## InScSe₃ (Fddd)
HSE06 hybrid DFT results
calculated least direct gap: 1.58 eV
calculated band gap with spin-orbit coupling: 1.54 eV
density: 5.18 g/cm³
energy above competing phases: 71 meV/atom

## pyrite-type platinum diarsenide
HSE06 hybrid DFT results
calculated least direct gap: 1.49 eV
density: 10.71 g/cm³
energy above competing phases: -363 meV/atom
experimental value: density = 10.6 g/cm³ (sperrylite)

## Ca3MgB8O16 (Pc)
HSE06 hybrid DFT results
calculated least direct gap: 7.69 eV

## AlCaLiSb₂ (P3m1)
HSE06 hybrid DFT results
calculated least direct gap: 0.69 eV
calculated band gap with spin-orbit coupling: 0.47 eV
density: 4.02 g/cm³
energy above competing phases: 49 meV/atom

## CuMgN (P6₃/mmc)
HSE06 hybrid DFT results
calculated least direct gap: 1.22 eV
density: 4.04 g/cm³

## BrF₂IO₂Sn₄ (Pmna)
r2SCAN meta-GGA results
calculated least direct gap: 1.80 eV

## Cu₃S₂Tl (P2₁/c)
HSE06 hybrid DFT results
calculated least direct gap: 1.43 eV

## Be₃CoS₄ (P4̄3m)
HSE06 hybrid DFT results
calculated least direct gap: 3.10 eV

## ordered CdSe₀.₂₅S₀.₇₅ (P4̄m2)
HSE06 hybrid DFT results
calculated least direct gap: 1.91 eV

## O₆TiTl₂W (Imma)
HSE06 hybrid DFT results
calculated least direct gap: 1.50 eV
calculated band gap with spin-orbit coupling: 0.31 eV
density: 8.59 g/cm³
energy above competing phases: 97 meV/atom

## GaN (P63mc)
HSE06 hybrid DFT results
calculated least direct gap: 2.17 eV
experimental value: GaN (wurtzite, P63mc): band gap = 3.44 eV (300 K)

## anatase hafnium(IV) oxide
HSE06 hybrid DFT results
calculated least direct gap: 6.39 eV
experimental value: HfO2 (phase not stated): smallest direct gap = 5.9 eV

## CoS₂Zn (I4̄2d)
HSE06 hybrid DFT results
calculated least direct gap: 3.31 eV

## Cd2SbAs (Pca21)
HSE06 hybrid DFT results
calculated least direct gap: 0.81 eV

## Be₂K₂O₉Si₃ (P2₁/c)
HSE06 hybrid DFT results
calculated least direct gap: 6.71 eV

## AlAs₄CuGeSi (I4̄)
HSE06 hybrid DFT results
calculated least direct gap: 0.52 eV
energy above competing phases: 28 meV/atom

## Ga₂N₄SnZn (I4̄2m)
HSE06 hybrid DFT results
calculated least direct gap: 1.90 eV

## AlGe₃Sb (Pnma)
HSE06+D3 results
calculated least direct gap: 0.93 eV
calculated band gap with spin-orbit coupling: 0.61 eV
density: 4.97 g/cm³
energy above competing phases: 57 meV/atom

## BiRhZr (P6₃mc)
r2SCAN meta-GGA results
calculated least direct gap: 0.76 eV

## stannite Cu2ZnSiS4 (I-42m)
HSE06 hybrid DFT results
calculated least direct gap: 2.53 eV
density: 3.96 g/cm³
energy above competing phases: 8 meV/atom
experimental value: Cu2ZnSiS4 (orthorhombic wurtz-stannite, Pmn21): density = 3.94 g/cm³ (observed); Cu2ZnSiS4 (wurtz-stannite, Pmn21): smallest direct gap = 3.48 eV (single crystal, E parallel to c, extrapolated to 0 K, piezoreflectance)

## BeAl2GeN4 (Pmn21)
r2SCAN meta-GGA results
calculated least direct gap: 4.41 eV

## Al₂O₅Si (R32)
HSE06 hybrid DFT results
calculated least direct gap: 7.62 eV
experimental value: Al2O5Si (Pnma): band gap = 9.1 eV (single crystal, XPS valence edge plus core-level electron energy loss onset)

## Zn2GaPN4 (I-4)
r²SCANh results
calculated least direct gap: 4.24 eV
calculated band gap with spin-orbit coupling: 3.71 eV
density: 5.66 g/cm³
energy above competing phases: 14 meV/atom

## CdTe₂ (Pnnm)
HSE06 hybrid DFT results
calculated least direct gap: 0.74 eV

## F₁₂S₂Si (R3̄)
HSE06+D3 results
calculated least direct gap: 7.47 eV
density: 2.55 g/cm³
energy above competing phases: 37 meV/atom

## barite-type CaSO4 (Pnma)
HSE06 hybrid DFT results
calculated least direct gap: 8.32 eV

## N₁₂W₄Zr₃ (P4/nbm)
HSE06 hybrid DFT results
calculated least direct gap: 1.78 eV
calculated band gap with spin-orbit coupling: 1.57 eV

## ordered Sc₀.₂₅Ga₀.₇₅N (P6₃mc)
HSE06 hybrid DFT results
calculated least direct gap: 3.65 eV
calculated band gap with spin-orbit coupling: 3.65 eV
density: 5.32 g/cm³
energy above competing phases: 117 meV/atom

## Cu2TaNb3O11 (C2/c)
r²SCAN+U results
calculated least direct gap: 1.80 eV

## Rb2Ni3SbO8 (P-1)
r²SCAN+U results
calculated least direct gap: 0.82 eV

## scandium sesquioxide (Pna2₁)
HSE06 hybrid DFT results
calculated least direct gap: 6.03 eV
experimental value: Sc2O3 (Ia-3): band gap = 5.7 eV

## Ag2BeSiO4 (C2221)
HSE06 hybrid DFT results
calculated least direct gap: 2.88 eV